With HSE06, we obtain for orthorhombic antiperovskite Ca<sub>3</sub>SiO (Pnma) (uniaxial ε_[100] = -2.25%, ε<sub>⊥</sub> = 0) a theoretical energy gap of 0.6 eV. As measured, unstrained Ca3SiO (Pnma) has a band gap of 0.87 eV (powder, diffuse reflectance).

Calculations on Ag (Fm-3m) (+0.75% biaxial strain in the (110) plane) with MS-B86bl yield a cell volume per atom of 17 Å3/atom. As measured, unstrained Ag (Fm-3m) has a volume of 17.06 Å³/atom (diffraction).

With r2SCAN+rVV10, we obtain for AuCoO<sub>2</sub> (P6<sub>3</sub>/mmc) (uniaxial ε_[0001] = -2.25%, ε<sub>⊥</sub> = 0) a theoretical E<sub>g</sub>^dir of 1.389 eV.

Calculations on Ga<sub>3</sub>BP<sub>4</sub> (I-42m) (under 12 GPa) with PBEsol yield a hole effective mass (harmonic mean over directions) of 0.260 m_e.

With vdW-DF2, we obtain for HfZrMo<sub>4</sub>O<sub>16</sub> (C2) ((001) plane strained biaxially by -1%) a hole effective mass (harmonic mean over directions) of 2.115 m_e.

Calculations on Sc<sub>6</sub>S<sub>2</sub>Se<sub>2</sub>Te<sub>5</sub> (C2/m) (under 0.5 GPa) with r2SCAN+D3(BJ) yield a cell volume per atom of 27 Å3/atom.

Calculations on LiClF6 (R-3) with r2SCAN yield a cell volume per atom of 13 Å3/atom.

With MACE-MPA-0 (machine-learned potential), we obtain for MoCo5PtAl (Amm2) a formation energy from the elements of -0.2 eV per atom.

Calculations on hexagonal BN ((0001) plane strained biaxially by -1.5%) with r2SCAN+rVV10 yield an a of 2.464 Å, a c of 6.510 Å, a mass per unit volume of 2.408 g cm⁻³, a mean NN distance of 1.422 Å, a shortest bond length from B to its first coordination sphere of 1.422 Å and a longest B–neighbour distance in the first coordination sphere of 1.422 Å. When unstrained BN (h-BN, P63/mmc) is measured, the density is 2.27 g/cm³. When unstrained BN (hexagonal (layered), P63/mmc) is measured, a = 2.504, c = 6.661 Å.

With OFR2, we obtain for Sc2OsPd (P4/mmm) a theoretical energy gap of 0.0 eV.

With SevenNet-l3i5+D3(BJ) (machine-learned potential), we obtain for C4H6N2O2Ge (Pmmn) a cell volume per atom of 11 Å3/atom.

With SCAN, we obtain for CaN<sub>6</sub> (Fddd) ((100) plane strained biaxially by -1.2%) an effective mass of electrons of 0.83 m_e.